crystal & space group & case & theory & remark & B$_0$ [GPa] & experiment \\
\hline
cadmium tin sulfide Cd$_3$SnS$_4$ & Cmmm, no. 65 & - & PET-OMat-S (machine-learned potential) & - & 63 & - \\
ordered Ga$_{0.5}$Al$_{0.5}$Sb & P3m1, no. 156 & - & DFT (PBE) & - & 46 & - \\
RbMgNdHg intermetallic & F$\bar{4}$3m, no. 216 & - & PET-OMat-S (machine-learned potential) & not the ground state & 22 & - \\
HfCoPt2Si4 & Pm & - & PET-OMat-S (machine-learned potential) & - & 135 & - \\
zinc-blende ZnSe & F-43m & - & vdW-DF-cx & - & 68 & bulk modulus 62.4 GPa (zincblende) \\
ordered Si$_{0.5}$Ge$_{0.5}$ & P6$_3$mc, no. 186 & fixed SiSn cell & DFT (PBE) & - & 17 & - \\
vacancy-ordered double perovskite rubidium hexabromostannate(IV) & - & - & DFT (PBE) & - & 9 & bulk modulus 13.3 GPa (Brillouin scattering / ultrasonics) \\
Cu2GaScO4 & P-3m1 & - & DFT (PBEsol) & - & 154 & - \\
GdNiBi & F-43m & - & MACE-MPA-0 (machine-learned potential) & - & 93 & - \\
AlP & P-6m2 & - & SevenNet-l3i5 (machine-learned potential) & - & 116 & AlP (F-43m): bulk modulus 95 GPa \\
GaB$_5$P$_3$As$_3$ & P3m1, no. 156 & - & PET-OMat-S (machine-learned potential) & - & 124 & - \\
titanium chromium nitride TiCr$_3$N$_4$ & Pm$\bar{3}$m, no. 221 & - & DFT (r2SCAN) & not the ground state & 275 & - \\
Cu & Fm-3m & - & DFT (PBE) & - & 139 & bulk modulus 142 GPa (0 K) \\
TiWRu$_2$ intermetallic & P4/mmm, no. 123 & - & MACE-MPA-0 (machine-learned potential) & - & 279 & - \\
Pd & Fm-3m & - & DFT (r2SCAN) & - & 187 & bulk modulus 184 GPa (fcc) \\
ordered AlP$_{0.25}$As$_{0.75}$ & P3m1, no. 156 & - & DFT (PBE) & - & 71 & - \\
zinc-blende silver monobromide & - & - & GFN1-xTB (tight binding) & - & 38 & AgBr (Fm-3m): bulk modulus 40.6 GPa \\
tin titanium nitride SnTiN$_2$ & Ima2, no. 46 & - & PET-OMAD-S (machine-learned potential) & - & 96 & - \\
yttrium scandium aluminum phosphide YSc$_2$Al$_2$P$_5$ & R3m, no. 160 & - & MACE-MPA-0 (machine-learned potential) & - & 94 & - \\
PdSi4 & Ccce & - & PET-OMAD-S (machine-learned potential) & - & 129 & - \\
W3MoO12 & P4/mmm & - & DFT (PBEsol) & - & 241 & - \\
VFe7B4 & Cmm2 & - & PET-OMat-S (machine-learned potential) & - & 199 & - \\
W$_3$Ni$_2$ intermetallic & I4/mmm, no. 139 & - & EAM (force field) & doubtful: it relaxed to a cell whose proportions differ from the given one's by over 8% & 210 & - \\
Cs4RhAuC4 & P-3m1 & - & PET-OMat-S (machine-learned potential) & - & 30 & - \\